DFT results

- hexagonal SiSn [P-6m2], +2% biaxial strain in the (0001) plane: DFT (r2SCAN) average volume per atom 28 Å³ per atom
- rhombohedral BTO: DFT (r2SCAN) average volume per atom 13 Å³ per atom [experimental value: volume 12.83 Å³/atom (diffraction)]
- hexagonal LaTeF [P-6m2]: DFT-PBEsol average volume per atom 23 Å³ per atom
- monoclinic Ti₃ZrSi₄ [Cm], -1% uniaxial strain along [100]: MACE-MPA-0 (machine-learned potential) average volume per atom 16 Å³ per atom
- orthorhombic InZr₃B₄ [Pmmm]: DFT (LDA) average volume per atom 13 Å³ per atom
- cubic Cd₂AgSc [Fm-3m], +0.8% biaxial strain in the (111) plane: SevenNet-l3i5 (machine-learned potential) average volume per atom 21 Å³ per atom
- tetragonal AlZnIr₂ [P4/mmm]: BLYP average volume per atom 15 Å³ per atom
- hexagonal silver hydride (AgH) [P6₃/mmc]: HISS average volume per atom 11 Å³ per atom
- Ag2CdThTe4 [P2/m]: DFT-PBEsol average volume per atom 28 Å³ per atom
- chalcopyrite MgSiAs2 [I-42d]: PET-MAD-S 1.6 (machine-learned potential) average volume per atom 23 Å³ per atom
- orthorhombic SrBa₃O₈ [Immm]: DFT-PBEsol average volume per atom 15 Å³ per atom
- rhombohedral SnCuAu₂ [R3m], -1% biaxial strain in the (10-10) plane: SG4 average volume per atom 18 Å³ per atom
- Al2NiSi [P63/mmc]: DFT (r2SCAN) average volume per atom 14 Å³ per atom
- La3LuO6 [P3m1], at 5 GPa: DFT (r2SCAN) average volume per atom 15 Å³ per atom
- rhombohedral InGeTe₂ [R-3m], +0.5% uniaxial strain along [1-100]: r²SCAN+SOC average volume per atom 28 Å³ per atom
- monoclinic Ni₁₀PdMn [C2/m]: hybrid DFT (HSE06) (remark: doubtful: the cell isn't fully relaxed) average volume per atom 12 Å³ per atom
- Mg7Ga [Fm-3m]: r²SCAN-L average volume per atom 21 Å³ per atom
- monoclinic CaBaH₂O₂At₂ [Cm]: PET-MAD-S 1.6 (machine-learned potential) average volume per atom 26 Å³ per atom
- Mg2V2O7 [C2/m], -1% biaxial strain in the (100) plane: DFT (r2SCAN) average volume per atom 12 Å³ per atom [experimental value: unstrained Mg2V2O7 (P-1): volume 12.13 Å³/atom (diffraction)]
- MgCd3F8 [Immm]: DFT (LDA) average volume per atom 14 Å³ per atom
- rhombohedral Ag₂SiTeO₆ [R3]: r²SCAN+D3(BJ)-ATM average volume per atom 12 Å³ per atom
- In4PAsSb2 [Cm]: DFT (LDA) average volume per atom 30 Å³ per atom
- Fe2CoSn [F-43m]: DFT (r2SCAN) average volume per atom 13 Å³ per atom
- Cd4HgTe5 [R3m]: DFT (r2SCAN) average volume per atom 35 Å³ per atom